{"formula": "TaWO₄", "sg": "No. 113", "case": "Cl dopant on an O site (ClO) (next to 2 Ta and 1 W), substitution level 1/16", "xc": "r²SCAN+rVV10", "substitution energy [eV]": 3.53}
{"formula": "hafnium monocarbide(0001) surface", "sg": "No. 194", "case": "11.6-Å-thick slab", "measured": "HfC (phase not stated): mean surface energy = 2.13 J/m² (1723 K, multiphase equilibrium)", "xc": "WC", "remark": "doubtful: it includes the strain energy of another functional's geometry", "surface energy [J/m²]": 1.81}
{"formula": "Zn₃Cd₃S₅Te", "sg": "No. 156", "case": "Ga dopant on a Zn site (GaZn) (site 1 of 3), substitution level 1/9", "xc": "PBE+D3(BJ)", "calculated gap between filled and empty levels [eV]": 0.000}
{"formula": "CsGeBr2Cl", "sg": "Cm", "case": "(010) surface, 8.0 Å film", "xc": "DFT-r2SCAN", "ionization energy [eV]": 6.15}
{"formula": "cubic Laves phase Co₂Ta", "case": "Zn dopant on a Co site (ZnCo), substitution level 1/16", "xc": "DFT-PBE", "lattice constant a [Å]": 6.745, "mean distance from the doped site to its 6 nearest neighbours [Å]": 2.408, "change in volume per atom [%]": 0.878}
{"formula": "ReSTe", "sg": "No. 119", "case": "In dopant on a Re site (InRe), substitution level 1/8", "xc": "DFT-PBE", "remark": "doubtful: the moment doesn't fit the electron count, so bands are partly filled on this k-mesh", "net spin moment of the cell [μB]": 0.778, "largest spin moment on one atom [μB]": 0.281}
{"formula": "ScTaMo4", "sg": "F-43m", "case": "Pb substituting for Ta, 1 in 4", "xc": "DFT-PBE", "substitution energy [eV]": 1.74}
{"formula": "Sn₄PbSe₅(100) surface", "sg": "No. 139", "case": "6.3-Å-thick slab", "xc": "DFT-PBEsol", "work function [eV]": 4.26}
{"formula": "wurtzite magnesia", "case": "neutral missing O atom (VO), (0001)-oriented, in-plane biaxial strain of +2.25%, supercell size 36 atoms", "measured": "undoped MgO (rock salt, Fm-3m): band gap = 7.83 eV", "xc": "DFT-PBE", "calculated widest gap near the Fermi level [eV]": 2.049, "calculated gap between filled and empty levels [eV]": 2.049}
{"formula": "GaAlIn₂Se₄", "case": "nanosheet", "xc": "HSE06@PBE", "remark": "doubtful", "ionization energy [eV]": 6.32}
{"formula": "cristobalite-type aluminum orthophosphate", "sg": "No. 82", "xc": "DFT-PBE", "calculated smallest direct gap [eV]": 5.669}
{"formula": "Al₄P₃As", "sg": "No. 121", "case": "neutral O at an interstitial site (Oᵢ), referenced to the elemental phases, 40 atoms per supercell, biaxial ε∥ = -0.5% in (001)", "xc": "DFT-PBEsol", "formation energy [eV]": -1.99}
{"formula": "Mg₅Se₂Te₃", "sg": "No. 12", "case": "neutral missing Mg atom (VMg) (site 3 of 3), 40-atom cell, chemical potentials of the pure elements", "xc": "MACE-MPA-0 (machine-learned potential)", "formation energy [eV]": 2.23}
{"formula": "WMoO4", "sg": "P-6m2", "case": "neutral W vacancy, 24-atom cell", "xc": "DFT (LDA)", "net spin moment of the cell [μB]": 0.091, "largest spin moment on one atom [μB]": 0.021}
{"formula": "Cd4SeSTe2", "sg": "Pm", "xc": "DFT-PBEsol", "volume [Å³ per atom]": 30.3}
{"formula": "TlBiTe2", "sg": "R-3m", "xc": "revPBE", "remark": "doubtful: it includes the strain energy of another functional's geometry", "formation energy [eV per atom]": -0.30}
{"formula": "NiCrTe₂(010) surface", "sg": "No. 44", "case": "11.4-Å-thick slab", "xc": "DFT-PBEsol", "density of states within about 0.2 eV of the Fermi level [states/eV per atom]": 0.722, "spin polarisation near the Fermi level [%]": 23.79, "largest spin moment on one atom [μB]": 3.978}
{"formula": "Ru₂GeSi(100) surface", "sg": "No. 4", "case": "14.4-Å-thick slab", "xc": "DFT-PBEsol", "work function [eV]": 4.74}
{"formula": "AgK₃H₂N₂", "sg": "No. 160", "xc": "SevenNet-0 (machine-learned potential)", "highest zone-centre vibration of the computed cell [cm⁻¹]": 3112}
{"formula": "famatinite Cu₃SbS₄", "sg": "No. 121", "case": "Sn dopant on a Sb site (SnSb), substitution level 1/4", "xc": "DFT-r2SCAN", "density of states within about 0.4 eV of the Fermi level [states/eV per atom]": 0.308}
{"formula": "half-Heusler SnMnAu", "measured": "ordered moment = 3.8 μB (for Mn)", "xc": "DFT-r2SCAN", "density of states within about 0.4 eV of the Fermi level [states/eV per atom]": 0.291, "spin polarisation near the Fermi level [%]": 23.21, "largest spin moment on one atom [μB]": 4.221}
{"formula": "WMoSi4", "sg": "Cmmm", "case": "(010) surface, 11.7 Å film", "xc": "r²SCAN+rVV10", "density of states within about 0.2 eV of the Fermi level [states/eV per atom]": 0.283}
{"formula": "In₂Al₂BP₅", "sg": "No. 8", "xc": "DFT-r2SCAN", "formation energy [eV per atom]": -0.38}
{"formula": "CaB₃C₃", "sg": "No. 160", "xc": "DFT-PBE", "density of states within about 0.4 eV of the Fermi level [states/eV per atom]": 0.297}